DFT results

MgZn3O4 [Amm2] by r2SCAN+D3(BJ) -> cell volume per atom 11.7 Å³ per atom
α-quartz SiO2 [P3221, no. 154] by PBE -> theoretical minimum direct energy gap 6.060 eV [lab value: SiO2 (P42/mnm): optical gap = 8.75 eV (single crystal, 290 K, optical absorption threshold)]